Compound  Symmetry  Case  Method  Remark  Result  measured
Fe15Si  Pm-3m  neutral Fe vacancy (site 2 of 4), 32-atom cell  DFT (LDA)  -  density of states N(E) averaged over approximately EF ± 0.4 eV 1.136 states/eV per atom; spin polarization around the Fermi energy 7.46 %; total magnetization of the cell 62.53 μ_B; maximum site-projected spin moment 2.362 μ_B  -
La4YIn5  P4/mmm  (110) facet, d_slab = 5.4 Å  optB88-vdW  -  work function Φ 3.17 eV  -
Fe6Al3InSi6  P1  -  SevenNet-0 (machine-learned potential)  -  volume per atom 12.6 Å³ per atom  -
Ir2Co3Ag  Pmm2  -  DFT (PBEsol)  -  calculated E_gap 0.00 eV  -
SrCuBi  P-6m2  tin atom occupying a bismuth lattice site (SnBi), 1 out of 8  DFT (r2SCAN)  -  cell parameter a 4.557 Å; unit-cell edge length c 4.670 Å; mean distance between the dopant and its 3 nearest neighbours 2.548 Å; relative change in volume per atom -0.240 %  -
La6CoZn2  P-62m  cadmium atom occupying a zinc lattice site (CdZn), 1 out of 6  hybrid DFT (HSE06)  -  substitution energy -0.19 eV  -
PdFeTe2  P-3m1  (10-10) facet, d_slab = 10.3 Å  PET-OMat-S (machine-learned potential)  -  surface energy per unit area 0.39 J/m^2  -
HfPdGa2  Pnma  (100) surface, 16.3 Å film  SCAN+rVV10  -  work function Φ 4.41 eV  -
Mg2GeSiN4  Pmn21  (110) facet, d_slab = 8.4 Å  HISS  -  calculated Eg (direct) 3.628 eV  -
titanium monoaluminide  Pmma  (010) facet, d_slab = 17.4 Å  DFT (LDA)  -  work function Φ 4.15 eV  -
YNi6Ge6  P6/mmm  (10-11) surface, 11.5 Å film  DFT (PBEsol)  -  calculated E_gap 0.00 eV  -
Ti2WGe2  P4/mbm  neutral nitrogen at an interstitial site (N_{i}), 30-atom supercell, elemental reference states  DFT (r2SCAN)  -  formation enthalpy -0.76 eV  -
Rh8In  I4/mmm  (110) facet, d_slab = 11.5 Å  WC  -  density of states N(E) averaged over approximately EF ± 0.2 eV 1.669 states/eV per atom  -
2H-tungsten(IV) telluride  P63/mmc  -  r2SCAN+rVV10  -  cell parameter a 3.539 Å; unit-cell edge length c 14.21 Å  -
Fe3NiN  Pm-3m  Cu substituting for Ni, 1 in 8  sX-LDA  doubtful: the cells may be in different spin or electronic states, so their differences needn't come from the stated change  total magnetization of the cell 89.01 μ_B; maximum site-projected spin moment 3.628 μ_B  -
ZrTiSi2O8  Cm  hafnium atom occupying a titanium lattice site (HfTi), 1 out of 4  r2SCAN+D3(BJ)-ATM  -  substitution energy -1.43 eV  -
Nb14WFe  P4/mmm  -  r2SCAN-L  -  density of states N(E) averaged over approximately EF ± 0.4 eV 1.183 states/eV per atom  -
Ir5Pd  P4/mmm  -  PBEsol+DMFT  -  maximum dynamically screened moment of a d shell in the paramagnetic state 0.043 μ_B; highest instantaneous on-site magnetic moment of the d electrons 0.795 μ_B; ratio of the quasiparticle effective mass to the band mass 1.014  -
FeSi-type OsSi  P213  -  hybrid DFT (HSE06)  -  median photon energy of the optical transitions 5.007 eV  -
Ba3LaSn2O9  P-3m1  neutral lanthanum antisite on the barium site (LaBa) (site 2 of 2), 30-atom supercell, elemental reference states  optB88-vdW  doubtful: it includes the strain energy of another functional's geometry  formation enthalpy -1.94 eV  -
Sc3Ti5N8  R-3m  oxygen atom occupying a nitrogen lattice site (ON) (next to 3 Sc and 3 Ti), 12.5% O doping  PBEsol+DMFT  -  maximum dynamically screened moment of a d shell in the paramagnetic state 0.114 μ_B; highest instantaneous on-site magnetic moment of the d electrons 1.418 μ_B  -
Y4Rh3Au  P4/mmm  neutral yttrium-site vacancy (VY) (8-fold site), 32-atom host supercell  mTASK  -  density of states N(E) averaged over approximately EF ± 0.4 eV 0.480 states/eV per atom  -
Cd6ZnS7  F222  mercury atom occupying a cadmium lattice site (HgCd) (site 1 of 3), 1 out of 12  DD-RSH-CAM  -  calculated largest gap near EF 2.573 eV; calculated gap between the highest occupied and lowest unoccupied levels 2.573 eV  -
La2I5  P21/m  -  DFT (r2SCAN)  -  cell parameter a 8.803 Å; lattice parameter b 4.413 Å; unit-cell edge length c 14.97 Å; mass density 5.208 g/cm³; mean nearest-neighbor separation 3.263 Å; lattice angle β of the conventional cell 90.49 deg  a = 8.618, b = 4.404, c = 14.58 Å (single crystal, 293 K, single-crystal X-ray diffraction, on the paper's own axes)